Simulation summary

| crystal | symmetry | system | functional | remark | result | experiment |
|---|---|---|---|---|---|---|
| Sr2NiReO6 | Fm-3m | - | SevenNet-l3i5 (machine-learned potential) | - | average volume per atom 12.6 Å³/atom | Sr2NiReO6 (I4/m): volume 12.17 Å³/atom (diffraction) |
| NbW3Se8 | P-6m2 | - | LAK | doubtful: it includes the strain energy of another functional's geometry | formation energy per atom -0.57 eV atom⁻¹ | - |
| FeNiSi2 | P21 | uniaxially strained by +3% along [100], zero transverse strain | DFT-PBE | - | average nearest-neighbor distance ⟨dNN⟩ 2.321 Å; shortest Si–neighbor distance in the first coordination shell 2.304 Å; maximum first-shell Si–neighbour separation r_max 2.851 Å | - |
| Mg2SbSe2 | P63/mmc | - | DFT (LDA) | doubtful | density of states N(E) averaged over approximately EF ± 0.2 eV 0.712 states/eV per atom | - |
| sodium manganese dioxide (NaMnO2) | P-1 | -2% biaxial strain parallel to (001) | DFT-PBEsol | - | magnetic moment 0.00 μB per atom | - |
| CoAuCuIn | F-43m | -1.2% biaxial strain parallel to (110) | DFT (LDA) | - | density of states N(E) averaged over approximately EF ± 0.2 eV 0.663 states/eV per atom; mean Fermi speed 4.609 10⁵ m/s; DOS spin polarization near EF -17.41 %; maximum local spin moment 0.369 μ_B; E_strain 4.268 meV per atom | - |
| zinc tin nitride (ZnSnN2) | R3m | -1% biaxial strain parallel to (0001) | DFT (LDA) | - | average volume per atom 12.9 Å³/atom | - |
| HfTaN2 | P4/mmm | same cell size and shape as HfWN2 | DFT-PBE | - | density of states N(E) averaged over approximately EF ± 0.2 eV 0.386 states/eV per atom; mean Fermi speed 9.353 10⁵ m/s | - |
| Ga3AsP2O12 | C2 | +0.8% biaxial strain parallel to (100) | MACE-MPA-0+D3(BJ) (machine-learned potential) | - | average volume per atom 13.5 Å³/atom | - |
| NbTiWSi6 | P2 | - | DFT-PBEsol | - | density of states N(E) averaged over approximately EF ± 0.2 eV 0.355 states/eV per atom | - |
| W3Si | P42/nbc | - | DFT-PBEsol | - | average volume per atom 14.8 Å³/atom | - |
| Mg3HgS4 | P3m1 | - | PET-OMat-S (machine-learned potential) | without LO-TO splitting | top zone-centre optical mode 370 cm⁻¹ | - |
| ZrTaNb2N4 | P3m1 | - | LDA (VWN) | - | density of states N(E) averaged over approximately EF ± 0.2 eV 0.210 states/eV per atom | - |
| Ag2NiSn | P4/nmm | -4.5% biaxial strain parallel to (001) | optB86b-vdW | - | calculated energy gap 0.00 eV | - |
| PtInAl | F-43m | +3.6% (001) biaxial strain, out-of-plane dimension fixed | PET-OMat-S (machine-learned potential) | without LO-TO splitting | top zone-centre optical mode 182 cm⁻¹ | - |
| ordered Sn0.5Ge0.5 | P63mc | - | GFN1-xTB (tight binding) | - | structural energy difference relative to the P2/c form 138.6 meV per atom | - |